3R-molybdenum diselenide, -1.6% [0001] uniaxial strain by r2SCAN+D3(BJ) -> lowest optical phonon at the zone centre (negative if imaginary) 171.8 cm⁻¹, mean lattice thermal conductivity at 300 K 33.27 W/(m K), lattice thermal conductivity across the c axis at 300 K 47.44 W/(m K), lattice thermal conductivity along the c axis at 300 K 4.934 W/(m K), mean lattice thermal conductivity at 300 K with a single isotope of each element 36.48 W/(m K); vs measured: unstrained MoSe2 (P63/mmc): thermal conductivity 2.5 W/(m K) (along c, 295 K, time-domain thermoreflectance), thermal conductivity 30 W/(m K) (in the basal plane, 295 K, frequency-domain magneto-optical Kerr effect)
ordered SnSe₀.₅S₀.₂₅Te₀.₂₅ (space group Cmmm), at the lattice parameters of Pb₄Se₂STe by SevenNet-l3i5 (machine-learned potential) -> lowest optical phonon at the zone centre (negative if imaginary) -86.90 cm⁻¹
Mg₅CaSe₆ (space group C2/m), 4 GPa by DFT (PBEsol) -> lowest optical phonon at the zone centre (negative if imaginary) 105.8 cm⁻¹, mean electronic relative permittivity 6.605, long-wavelength refractive index (mean over directions) 2.570
Ga₂Cu₄Y (space group I4/mmm) by DFT (PBEsol) -> lowest optical phonon at the zone centre (negative if imaginary) 91.23 cm⁻¹, resistivity from phonons at 300 K (in the basal plane) 16.70 μΩ cm, resistivity from phonons at 300 K (along c) 16.36 μΩ cm, electron-phonon coupling constant λ 0.335, electrons' mean free path at 300 K 8.892 nm
BeMgCsBr₅ (space group P1) by PET-MAD-S 1.6 (machine-learned potential) -> lowest optical phonon at the zone centre (negative if imaginary) 30.51 cm⁻¹
γ-TaNO by DFT (r2SCAN) -> lowest optical phonon at the zone centre (negative if imaginary) 71.71 cm⁻¹, mean electronic relative permittivity 6.715, long-wavelength refractive index (mean over directions) 2.591
Al₅Ga₂N₇ (space group R3m) by DFT (r2SCAN) -> lowest optical phonon at the zone centre (negative if imaginary) 87.11 cm⁻¹, mean lattice thermal conductivity at 300 K 127.8 W/(m K), lattice thermal conductivity across the c axis at 300 K 160.9 W/(m K), lattice thermal conductivity along the c axis at 300 K 61.57 W/(m K), mean lattice thermal conductivity at 300 K with a single isotope of each element 135.1 W/(m K)
AlPd₂Y (space group P6₃/mmc), 3 GPa by DFT (r2SCAN) -> lowest optical phonon at the zone centre (negative if imaginary) 78.37 cm⁻¹
cadmium germanium phosphide chalcopyrite, -1% (110) biaxial strain by MACE-MPA-0 (machine-learned potential) -> lowest optical phonon at the zone centre (negative if imaginary) 55.58 cm⁻¹
CsGaSe2 (space group C2/c), at 1 GPa by DFT (r2SCAN) -> lowest optical phonon at the zone centre (negative if imaginary) 31.44 cm⁻¹, mean electronic relative permittivity 4.225, long-wavelength refractive index (mean over directions) 2.055
GaZnY (space group P6₃mc), 12 GPa by DFT (PBEsol) -> lowest optical phonon at the zone centre (negative if imaginary) 135.5 cm⁻¹
VNb2W3 (space group P4/mmm) by hybrid DFT (HSE06) -> lowest optical phonon at the zone centre (negative if imaginary) 57.24 cm⁻¹